First-principles data

cubic WRu<sub>2</sub>Li (No. 225) was studied in DFT (PBEsol), where its volume equals 13.3 Å³/atom.
hexagonal ZrS<sub>2</sub> (zirconium disulphide) (No. 186) (+3% [11-20] uniaxial strain) was studied in PET-OMat-S+D3(BJ) (machine-learned potential), where its volume equals 22.4 Å³/atom.
tetragonal ZrTa<sub>2</sub>Al<sub>4</sub> (No. 139) was studied in r2SCAN meta-GGA, where its volume equals 17.4 Å³/atom.
Within r2SCAN meta-GGA, rhombohedral InB<sub>3</sub>N<sub>3</sub>P (No. 160) is found to have a volume of 9.6 Å³/atom.
Within r2SCAN meta-GGA, tetragonal LiCd<sub>2</sub>GaSe<sub>4</sub> (No. 82) is found to have a volume of 25.8 Å³/atom.
Within HSE06 hybrid DFT, Sr2FeO2F2 (I4/mmm) (-3.6% uniaxial strain along [110]) is found to have a volume of 14.6 Å³/atom.
rhombohedral CoAlO<sub>3</sub> (No. 148) was studied in r2SCAN+rVV10, where its volume equals 8.5 Å³/atom.
Within r2SCAN meta-GGA, tetragonal CoNi<sub>5</sub> (No. 123) is found to have a volume of 10.6 Å³/atom.
tetragonal AgAlTe<sub>2</sub> (silver aluminum ditelluride) (No. 122) (-1.6% [110] uniaxial strain) was studied in DFT (PBEsol), where its volume equals 29.7 Å³/atom. In experiments on unstrained AgAlTe2 (I-42d), the volume is 29.31 Å³/atom (diffraction).
Within rev-vdW-DF2, Ti<sub>2</sub>CdC MAX phase is found to have a volume of 14.8 Å³/atom.
Within DFT (PBEsol), tetragonal ordered AlAs<sub>0.4</sub>Sb<sub>0.6</sub> (No. 119) is found to have a volume of 26.5 Å³/atom.
1T-platinum disulphide (under 3 GPa pressure) was studied in r2SCAN+D3(BJ), where its volume equals 17.1 Å³/atom. In experiments on PtS2 (P-3m1) at ambient pressure, the volume is 18.26 Å³/atom (diffraction).